Calculated properties

compound	space group	method	remark	result	lab value
orthorhombic BaZn2O3	Immm	HSE06	-	calculated lowest direct bandgap 3.72 eV	-
monoclinic LuTaO4	P2/c	HSE06	-	calculated lowest direct bandgap 6.17 eV; calculated electronic band gap E_g with SOC included 6.02 eV; crystal density 9.39 g/cm3; energy above the lowest-energy combination of other phases -60 meV/atom	LuTaO4 (phase not stated): density = 9.75 g/cm³
inverse perovskite Ca3SnO	-	r2SCAN	-	calculated lowest direct bandgap 0.14 eV	-
Sr2Zn3O5	Immm	HSE06	-	calculated lowest direct bandgap 2.61 eV	-
rhombohedral LuIn3O6	R-3	HSE06	-	calculated lowest direct bandgap 3.41 eV; calculated electronic band gap E_g with SOC included 3.39 eV	-
monoclinic Li2Ca5(CO3)6·2H2O	Pc	HSE06+D3	-	calculated lowest direct bandgap 6.68 eV; crystal density 2.50 g/cm3; energy above the lowest-energy combination of other phases 31 meV/atom	-
rhombohedral BaSrTeSe	R3m	HSE06	-	calculated lowest direct bandgap 2.96 eV; calculated electronic band gap E_g with SOC included 2.16 eV	-
MgSnS3	Cmc21	HSE06	-	calculated lowest direct bandgap 2.53 eV; calculated electronic band gap E_g with SOC included 2.52 eV	-
15R-SiC	-	HSE06	-	calculated lowest direct bandgap 4.26 eV	SiC (3C, F-43m): smallest direct gap = 5.8 eV (X5v-X1c critical point transition, assigned with band calculation, reflectivity)
tetragonal ordered Mg0.2Zn0.8O	I-4m2	HSE06	-	calculated lowest direct bandgap 2.79 eV; crystal density 5.10 g/cm3; energy above the lowest-energy combination of other phases 31 meV/atom	Mg0.2Zn0.8O (alloy, Fm-3m): smallest direct gap = 4.73 eV (film, abstract says band gap)
tetragonal LiTmZrSe4	P4_122	HSE06	4f levels left out	calculated lowest direct bandgap 1.78 eV	-
cubic NbCu3Po4	P-43m	r2SCAN	-	calculated lowest direct bandgap 1.38 eV	-
rhombohedral CaLu2Te4	R-3m	HSE06	-	calculated lowest direct bandgap 2.55 eV	-
cubic Cs2TlAgCl6	Fm-3m	HSE06	-	calculated lowest direct bandgap 0.66 eV; calculated electronic band gap E_g with SOC included 0.66 eV	band gap = 2.0 eV, band gap = 1.96 eV (double perovskite, direct, parity-forbidden transition)
Ag2MgNb2O4F6	P21/c	HSE06	-	calculated lowest direct bandgap 3.45 eV; calculated electronic band gap E_g with SOC included 3.40 eV	-
monoclinic ordered In0.25Ga0.75Te	P2/m	HSE06	-	calculated lowest direct bandgap 1.45 eV; calculated electronic band gap E_g with SOC included 1.37 eV	-
monoclinic BaMo3(OH)S3	P2_1/m	HSE06	-	calculated lowest direct bandgap 0.15 eV	-
Ag2ZrSiO5	Pnna	HSE06	-	calculated lowest direct bandgap 2.64 eV	-
tetragonal CaIn2O4	P4_122	r2SCAN	-	calculated lowest direct bandgap 2.26 eV	CaIn2O4 (orthorhombic, Pnma): band gap = 3.88 eV (powder, diffuse reflectance)
Ba3TaF11	Fmmm	HSE06	-	calculated lowest direct bandgap 7.01 eV	-
monoclinic YBiO4	P2_1/c	HSE06+D3	-	calculated lowest direct bandgap 2.66 eV; calculated electronic band gap E_g with SOC included 2.62 eV; crystal density 7.74 g/cm3; energy above the lowest-energy combination of other phases 9 meV/atom	-
trigonal Ca7Mg2Sb2Te6	P-3m1	HSE06	-	calculated lowest direct bandgap 2.54 eV; calculated electronic band gap E_g with SOC included 1.63 eV	-
wolframite-type ScTaO4	-	HSE06	-	calculated lowest direct bandgap 5.81 eV; calculated electronic band gap E_g with SOC included 5.80 eV	-
triclinic Li3CuHgZnSnSiS8	P1	HSE06	-	calculated lowest direct bandgap 2.37 eV; calculated electronic band gap E_g with SOC included 2.37 eV	-